## rhombohedral PtTe [R3̄m], +1.2% uniaxial strain along [1-100]
r2SCAN+D3(BJ) results
unit-cell edge length a: 3.986 Å
lattice parameter c: 20.12 Å
mass per unit volume: 11.72 g/cm^3
average nearest-neighbor distance: 2.600 Å
minimum distance from Pt to its nearest neighbors: 2.600 Å
d_max from Pt to its first coordination shell: 2.730 Å
lab value: unstrained PtTe (R-3m): a = 3.953, c = 19.794 Å (single crystal, 200 K, single-crystal X-ray diffraction)

## L12 CrPt3 [Pm-3m], +0.75% biaxial strain in the (001) plane
LAK results
net magnetization: 0.84 μ_B/atom
lab value: CrPt3 (Pm-3m): net moment = 0.63 μB/atom (from the magnetisation, on an annealed alloy)